Simulation summary

Compound; Symmetry; System; Functional; Remark; Result; measured
Zn2P2S6; C2/m; -; HSE06+D3; -; "unit-cell parameter a 5.897 Å; unit-cell parameter b 10.210 Å; cell parameter along the c axis 6.590 Å; beta 107.29 degrees"; a = 5.97 Å (on the paper's own axes)
tetragonal cadmium phosphide; -; -; DFT-PBEsol; -; ΔHf -0.04 eV atom⁻¹; formation enthalpy -100.9 kJ/mol, or -0.20909 eV/atom (298 K)
orthorhombic barium iodide; -; -; DFT-PBE; -; mean atomic volume 44.0 Å^3/atom; volume 42.18 Å³/atom (diffraction)
K3Cu3Th2S7; Cmcm; -; r²SCAN+rVV10, corrected for spin-orbit coupling; -; ΔHf -1.53 eV atom⁻¹; -
calcium magnesium orthosilicate olivine; -; -; r²SCAN+D3; -; ΔHf -3.26 eV atom⁻¹; formation enthalpy -540.6 kcal/mol (monticellite, 298 K)
HgCl; I4/mmm; -; DFT-PBE; -; "unit-cell parameter a 4.772 Å; cell parameter along the c axis 11.051 Å"; a = 4.485, c = 10.955 Å (303 K, X-ray powder diffraction)
LaTi2Al20; Fd-3m; -; r²SCAN+rVV10; -; ΔHf -0.25 eV atom⁻¹; -
half-Heusler zirconium nickel tin; -; -; BEEF-vdW; -; mean atomic volume 19.6 Å^3/atom; volume 19.04 Å³/atom (diffraction)
Ba3NiSb2O9; P63mc; -; PBE0; -; ΔHf -2.15 eV atom⁻¹; -
δ-YH2; Fm-3m; -; rev-vdW-DF2; -; unit-cell parameter a 5.198 Å; a = 5.205 Å
fluorite-type barium fluoride; -; -; r²SCANh; -; "second-order elastic constant C33 95.4 GPa; second-order elastic constant C44 26.6 GPa; second-order elastic constant C66 26.6 GPa"; C44 25.68 GPa (single crystal, 298 K)
B11 ZrAg; -; -; r²SCAN+D4; -; "unit-cell parameter a 3.471 Å; cell parameter along the c axis 6.592 Å"; a = 3.471, c = 6.603 Å (B11)
olivine-type cadmium orthogermanate; -; on the r2SCAN structure; G₀W₀@HSE06; -; calculated Eg (direct) 3.78 eV; -
hcp Zn; P63/mmc; -; optB86b-vdW; -; "second-order elastic constant C33 61.0 GPa; second-order elastic constant C44 32.0 GPa; second-order elastic constant C66 68.2 GPa"; C33 63.47 GPa (hcp, single crystal, 295 K, adiabatic), C44 38.79 GPa (single crystal, 295 K), C66 63.6 GPa (hcp, 295 K)
antimony arsenide (SbAs); R3m; -; HSE06+D3; -; calculated E_gap 0.00 eV; band gap 0 eV (metallic, no gap)
La3Se4; I-43d; -; B3LYP; -; ΔHf -2.21 eV atom⁻¹; formation enthalpy -1340 kJ/mol (298 K)
L12 FePd3; -; -; vdW-DF3-opt2; -; unit-cell parameter a 3.856 Å; a = 3.852 Å (AuCu3 type, 296 K, ordered, about 12% Pd on Fe sites, neutron powder diffraction)
MgAgAs-type ErPdSb; -; -; PBE+D3; -; mean atomic volume 22.7 Å^3/atom; -
antifluorite Li2Se; Fm-3m; -; vdW-DF-cx; -; ΔHf -1.27 eV atom⁻¹; formation enthalpy -420 kJ/mol (298 K, thermochemical tables)
orthorhombic germanium monosulfide; -; -; DFT-HSE06; -; low-frequency dielectric constant 15.5; static permittivity 25.1 (along c)
D022 vanadium trialuminide; -; -; r²SCAN+rVV10; -; "unit-cell parameter a 3.739 Å; cell parameter along the c axis 8.229 Å"; a = 3.78, c = 8.33 Å (D0_22)
rubidium carbonate (Rb2CO3); P21/c; -; RPBE; it relaxed far from the starting structure; calculated E_gap 3.06 eV; -
BaCuB2O5; C2; -; PBE0; -; "unit-cell parameter a 6.461 Å; unit-cell parameter b 9.177 Å; cell parameter along the c axis 4.062 Å; beta 96.28 degrees"; a = 6.485, b = 9.165, c = 3.971 Å (on the paper's own axes)
polydymite (trinickel tetrasulfide); -; -; BEEF-vdW; -; unit-cell parameter a 9.530 Å; a = 9.48 Å
Heusler Ni2TaAl; -; -; HSEsol; -; ΔHf -0.51 eV atom⁻¹; -
half-Heusler ZrCoSb; F-43m; -; r²SCAN0; -; calculated E_gap 2.37 eV; -
P-phase sodium niobate; Pbcm; -; B3LYP; -; calculated E_gap 4.23 eV; band gap 3.4 eV (approximate typical value)
C14 YOs2; P63/mmc; -; PET-OMat (a learned potential that was trained on PBE), at its own relaxed structure and not DFT's; -; mean atomic volume 18.2 Å^3/atom; -
zinc aluminate spinel; -; -; optB88-vdW; -; mean atomic volume 9.7 Å^3/atom; volume 9.44 Å³/atom (diffraction)
ferrous metasilicate (FeSiO3); Pbca; -; r²SCAN0; -; "second-order elastic constant C33 147 GPa; second-order elastic constant C44 55.4 GPa; second-order elastic constant C66 66.5 GPa"; -
normal spinel magnesium aluminate; -; -; HSEsol; without LO-TO splitting; highest phonon wavenumber at q = 0 (without LO–TO splitting) 781 cm-1; highest zone-centre phonon 782 cm⁻¹ (cubic spinel, single crystal, Raman spectroscopy)
Cs2AgBiBr6; Fm-3m; -; BLYP; -; mean atomic volume 40.8 Å^3/atom; -